Calculated properties

We ran r2SCAN meta-GGA on the (11$\bar{2}$0) surface plane of hexagonal copper monosulfide (CuS) (space group P6$_3$mc, hexagonal) and found that its work function is 5.6 eV.

We ran HSE06+D3 on orthorhombic BiCdSe$_2$Br (space group Pnma, orthorhombic) and found that its ΔH$_f$ is -0.7 eV atom⁻¹.

When Ba₃PbNd₈Pd₄O₂₀ (space group No. 30) is calculated with r2SCAN meta-GGA, the average volume per atom is 15 Å3/atom.

When TbTh2Al6 (space group P6/mmm) is calculated with r2SCAN meta-GGA, the average volume per atom is 23 Å3/atom.

We ran r2SCAN meta-GGA on rhombohedral NaAuF$_6$ (space group R$\bar{3}$, rhombohedral) and found that its self-trapping energy E$_{ST}$ of a hole is 0.59 eV and its energy of the self-trapped hole level above the valence band maximum is 1.37 eV.

When Ba2AlNbO6 (space group Fm-3m) is calculated with r2SCAN meta-GGA, the ΔH$_f$ is -3.2 eV atom⁻¹.

When orthorhombic DyLuS$_3$(101) (space group Pnma, orthorhombic) is calculated with r2SCAN meta-GGA, the γ$_{surf}$ is 0.7 J/m^2.

When PbSb2O6 (space group P-31m) is calculated with r2SCAN meta-GGA, the average volume per atom is 15 Å3/atom. Experimentally, PbSb2O6 (P-31m) has a volume of 14.49 Å³/atom (diffraction).

When CrBrCl (space group Cm) is calculated with r²SCAN+rVV10, the highest magnetic moment on any atom is 3.42 Bohr magnetons, the μ$_{0M}$ is 0.00 T and the ferromagnetic stabilization energy relative to the lowest competing magnetic order is -21 meV per magnetic atom.

When BaLaRh2Si2 (space group Pmma) is calculated with r²SCAN+rVV10, the mass density is 6.71 g cm⁻³, the cohesive energy per atom is 5.17 eV atom⁻¹ and the density of states at the Fermi level is 0.729 per eV per atom.

When As/Br/H-terminated Ge(111) surface (1/3 coverage each) at a strain of +0.5% is calculated with VASP (PBE) (remark: counted from the hydrogen-terminated face), the additional surface stress is 0.962 N/m.

We ran DFT (PBE) on H in W with 10 ppm Ti at 295 °C and found that its binding energy E$_b$ of the trap site is 0.322 eV.

We ran DFT (PBE) on cubic ZrCu$_2$Zn(110) (space group Fm$\bar{3}$m, cubic) and found that its γ$_{surf}$ is 1.6 J/m^2.

We ran optB86b-vdW on hexagonal BiTaBr$_6$ (space group P$\bar{6}$m2, hexagonal) and found that its net spin moment is 0.0 μB per atom.

We ran VASP (PBE, initial state) on H3CO–Si–Si(O)(O)–H dimers at −1% strain and found that its Si 2p XPS shift of the left-hand atom is 0.47 eV and its Si 2p binding energy shift of the right atom is 1.22 eV.

When cubic-phase GaN containing 10^18.76 magnesium atoms/cm³ and 10^18.7 germanium atoms/cm³, grown in 10^0 bar of hydrogen at 1400 °C (anion share 1) and subsequently heat-treated at 800 °C is calculated with HSE (33% exact exchange) (remark: hydrogen from H2 or its compound with the anion, whichever gives it the lower chemical potential), the acceptor ionisation energy is 0.351 eV.